Simulation summary

[mBEEF] HfIr5Al4 (space group P4/mmm): average volume per atom = 13.8 Å³/atom
[PET-OMat-S (machine-learned potential)] β-Li3PO4, uniaxial strain ε = -2% along [100]: average volume per atom = 9.8 Å³/atom [experimental value: unstrained Li3PO4 (Pmn21): volume 9.72 Å³/atom (diffraction)]
[MACE-MPA-0 (machine-learned potential)] ordered PbZnSe0.5Te1.5 (space group P-4m2), under 1.5 GPa pressure: average volume per atom = 34.5 Å³/atom
[DFT (PBEsol)] rocksalt ScSe (space group Fm-3m), -1.5% isotropic strain within the (111) plane: average volume per atom = 19.4 Å³/atom [experimental value: unstrained ScSe (Fm-3m): volume 20.09 Å³/atom (diffraction)]
[rev-vdW-DF2] TaW3S4Te4 (space group Pm): average volume per atom = 22.2 Å³/atom
[r2SCAN meta-GGA] BaTiO3 (space group P3m1): average volume per atom = 13.8 Å³/atom [experimental value: BaTiO3 (R3m): volume 12.84 Å³/atom (diffraction)]
[DFT (PBEsol)] LiNO3 (space group R-3c), uniaxial strain ε = +0.5% along [1-100]: average volume per atom = 9.5 Å³/atom
[SevenNet-0 (machine-learned potential)] ordered In0.4Ga0.6As0.4Sb0.6 (space group Imm2): average volume per atom = 29.8 Å³/atom